DFT results

formula & symmetry & method & volume [Å³/atom] & measured \\
\hline
CdO & Fm-3m & r²SCAN & 13.2 & volume = 12.94 Å³/atom (diffraction) \\
tetragonal Ta4Mo3 & I4/mmm, tetragonal & GGA-PBEsol & 16.5 & - \\